Calculated properties

Calculations on thallium indium selenide [I4/mcm] with HSE06+D3 yield a calculated band gap of 0.93 eV. In experiments on it, the band gap is 1.18 eV (300 K, optical absorption edge).
Calculations on chalcopyrite copper aluminium ditelluride with r²SCAN yield a volume of 27.4 Å³ per atom.
With r²SCAN+rVV10, we obtain for PbCs₂F₆ [P3̄m1] a formation energy of -2.71 eV per atom.
Calculations on hexagonal vanadium disilicide with GGA-PBE yield a magnetic moment of 0.00 μB per atom.
Calculations on PdMgLa₂O₆ [R3̄] (start: r²SCAN) with G₀W₀@r²SCAN yield a least direct gap by G0W0 from r2SCAN of 3.67 eV and an excess of the least direct gap over the band gap by G0W0 from r2SCAN of 0.00 eV.
Calculations on Na₂B₂S₅ [C2/c] with GGA-PBE yield a volume of 26.3 Å³ per atom. Experimentally, Na2B2S5 (Pnma) has a volume of 21.45 Å³/atom (diffraction).
With GGA-PBE, we obtain for B2 TlLa a density of 8.95 g/cm³, an energy above competing phases of -36 meV/atom, a cohesive energy of 3.54 eV/atom and a states at Fermi level of 0.87 per eV per atom.
With an independent-particle absorption spectrum (r²SCAN+rVV10, shifted to HSE06's gap), we obtain for VCsCl₆ [R3̄m] (gap: HSE06, wavelength: 577, thickness: 500) a calculated height of the onset of absorption above the band gap of 0.21 eV, a spread of the onset of absorption between polarisations of 0.03 eV, an absorption coefficient at 577 nm of 7.17 per μm, a limiting solar efficiency of a film 500 nm thick of 23.0 %, a refractive index at 577 nm of 3.24 and a birefringence at 577 nm of 0.276.
With HSE, we obtain for potassium trichloronickelate(II) [P6₃/mmc] a calculated least direct gap of 4.39 eV.
With r²SCAN+rVV10, we obtain for Th₃Bi₄O₁₁I₂ [Cm] a volume of 18.1 Å³ per atom.
Calculations on GaTlCs₂F₆ [P3̄m1] with r²SCAN yield a volume of 23.8 Å³ per atom.
Calculations on Co12Zn4C3 [P4/mmm] with r²SCAN yield a volume of 10.6 Å³ per atom.
With r²SCAN, we obtain for CaSO4 [I41/a] a density of 3.31 g/cm³, an energy above competing phases of 51 meV/atom and a cohesive energy of 5.07 eV/atom. Experimentally, CaSO4 (Cmcm) has a cohesive energy of 2887.8 kJ/mol (298 K, enthalpy of atomisation at 298.15 K). Experimentally, CaSO4 (anhydrite, Cmcm) has a density of 2.963 g/cm³ (calculated from X-ray cell).
Calculations on Cs₂AsBrCl₄ [I4mm] with r²SCAN+rVV10 yield a density of 3.42 g/cm³, an energy above competing phases of 42 meV/atom and a cohesive energy of 3.00 eV/atom.
With r²SCAN+U+V (U and V by linear response), we obtain for FeH₂F₅ [C2/c] (element: Fe) a largest moment of an atom by r2SCAN+U+V of 4.09 μB.
With r²SCAN+rVV10, we obtain for Tl₂TeCl₄ [P4/mmm] a formation energy of -0.94 eV per atom.
With GGA-PBE, we obtain for PbCl4 [I-43m] a volume of 54.0 Å³ per atom. In the lab, PbCl4 (C2/c) shows a volume of 30.40 Å³/atom (150 K, diffraction).
With r²SCAN+rVV10, we obtain for MnOHBr [P6₃mc] a magnetic moment of 0.00 μB per atom.
With r²SCAN, we obtain for Pt₂NaB₂ [Fddd] a density of B p states at the Fermi level of 0.089 per eV per atom of any kind.
Calculations on EuRaLi₂H₆ [P4/mmm] with r²SCAN yield a bulk modulus of 41 GPa.
Calculations on Fe₂Cs₃Cl₉ [P3̄m1] with r²SCAN+U yield a volume of 28.7 Å³ per atom. Experimentally, Fe2Cs3Cl9 (P63/mmc) has a volume of 28.79 Å³/atom (diffraction).
With r²SCAN, we obtain for Mn₄Ni₃LaO₁₂ [Im3̄] a volume of 9.8 Å³ per atom.
Calculations on PaCsS₃ [P6₃/mmc] with HSE yield a calculated band gap of 2.07 eV.
With r²SCAN, we obtain for CoTiP [P6̄2m] a shear modulus of 127 GPa and a Young's modulus of 319 GPa.
Calculations on barium zirconium selenide [Fddd] with HSE yield a calculated least direct gap of 2.25 eV.
With r²SCAN, we obtain for V₂TiGe₃Sb₃ [P4/nmm] a largest atomic moment of 0.35 μB, a magnetisation of 0.02 T, a size of the spin polarisation at Fermi level of 11 % and a lead of parallel spins over the best other order of -3 meV per magnetic atom.
Calculations on CoNa₃H₆ [Fm3̄m] with r²SCAN yield a volume of 9.7 Å³ per atom.
Calculations on SnAsTe3 [R3m] with r²SCAN+rVV10 yield a magnetic moment of 0.00 μB per atom.
Calculations on Cr₃KO₈ [P3̄m1] with r²SCAN yield a formation energy of -2.05 eV per atom.
With r²SCAN, we obtain for NaFeF3 [Pnma] a volume of 12.0 Å³ per atom. Experimentally, NaFeF3 (Cmcm) has a volume of 11.95 Å³/atom (300 K, diffraction).
With PBEsol+DMFT at 600 K, paramagnetic, we obtain for PdYO₂ [R3̄m] (double counting: following, kelvin: 600) a paramagnet's gap by DMFT of 0.0 eV, a mass enhancement by DMFT of 1.5, an electronic heat capacity coefficient γ by DMFT, per formula unit of 2.3 mJ/(mol K²), a paramagnet's largest lasting local moment along one axis by DMFT of 0.1 μB and a largest instantaneous local moment along one axis by DMFT of 0.89 μB.
With r²SCAN+U, we obtain for FeMoO₅P [P4₁22] a largest atomic moment of 3.48 μB, a magnetisation of 0.00 T and a lead of parallel spins over the best other order of -28 meV per magnetic atom.